First-principles data

Task: estimate the PBE result for Ga₂Fe₄Ho₃Si₂ (Immm).
Answer: formation energy -0.42 eV/atom

Task: estimate the rev-vdW-DF2 result for B6N5As (Cm).
Answer: formation energy -0.82 eV/atom

Q: What does SevenNet-0+D3(BJ) (machine-learned potential) give for Ge₄N₄SO (Cm)?
A: The formation energy is -0.44 eV/atom.

Q: What does LDA give for GeSi3C4 (P3m1)?
A: The formation energy is -0.09 eV/atom.

Q: What does PBE+D3(BJ) give for Al₃InO₆ (R3) (remark: doubtful: it includes the strain energy of another functional's geometry)?
A: The formation energy is -2.63 eV/atom.

Task: estimate the r2SCAN result for Li2ZnGeO4 (C2/m) (remark: doubtful: it includes the strain energy of another functional's geometry).
Answer: formation energy -2.00 eV/atom

Task: estimate the PBE result for In₂CO (P3m1).
Answer: formation energy -0.07 eV/atom

Task: estimate the PET-OMat-S (machine-learned potential) result for Bi₂Sn₆AuAg (P2).
Answer: formation energy 0.01 eV/atom

Q: What does r2SCAN give for VTi₅O₁₀ (Amm2)?
A: The formation energy is -3.16 eV/atom.

Task: estimate the PBE result for CoTiP (Pnma).
Answer: formation energy -1.16 eV/atom

Q: What does vdW-DF-cx give for strontium metaplumbate (SrPbO₃) (Cmcm) (remark: doubtful: it includes the strain energy of another functional's geometry)?
A: The formation energy is -1.90 eV/atom.
Experimentally, SrPbO3 (Pnma) has a formation enthalpy of -949.4 kJ/mol (powder, 298.15 K, isoperibol solution calorimetry in 6M HCl).

Q: What does PBE give for Na₃F₂Cl (C2/m) (remark: doubtful: it includes the strain energy of another functional's geometry)?
A: The formation energy is -2.35 eV/atom.

Q: What does PET-OMat-S (machine-learned potential) give for MgZnSSe (P3m1)?
A: The formation energy is -1.06 eV/atom.

Task: estimate the r2SCAN result for Zr₂BaCaO₆ (Amm2) (remark: doubtful: it includes the strain energy of another functional's geometry).
Answer: formation energy -3.56 eV/atom

Q: What does PBEsol give for Sn₂InLiO₆ (Pmm2)?
A: The formation energy is -1.58 eV/atom.

Q: What does LDA give for ZnPb3 (Fm-3m)?
A: The formation energy is 0.19 eV/atom.

Q: What does PBE+D4 give for Ga₄CuAu (Pmn2₁) (remark: doubtful: it includes the strain energy of another functional's geometry)?
A: The formation energy is -0.12 eV/atom.

Q: What does LDA give for Ni₃Co₂Si₁₀ (R3̄m)?
A: The formation energy is -0.55 eV/atom.

Q: What does PBE give for Cd₂Mn₃Tm (P6/mmm)?
A: The formation energy is 0.16 eV/atom.

Q: What does r2SCAN give for Sn₄C₃Ge (R3m) (remark: doubtful: it includes the strain energy of another functional's geometry)?
A: The formation energy is 0.72 eV/atom.

Q: What does PBEsol give for Al₆NbHf (C2/m)?
A: The formation energy is -0.41 eV/atom.

Q: What does PBEsol give for Ir2NiCuAl4 (Cmmm)?
A: The formation energy is -0.70 eV/atom.

Task: estimate the PBE result for AlGa₂In₂N₅ (I4̄m2).
Answer: formation energy -0.39 eV/atom

Task: estimate the PBEsol result for HfTiO4 (Cmmm).
Answer: formation energy -3.36 eV/atom
As measured, HfTiO4 (orthorhombic alpha-PbO2 type, disordered, Pbcn) has a formation enthalpy of -2034 kJ/mol (powder, 298 K, oxide-melt solution calorimetry with tabulated oxide enthalpies).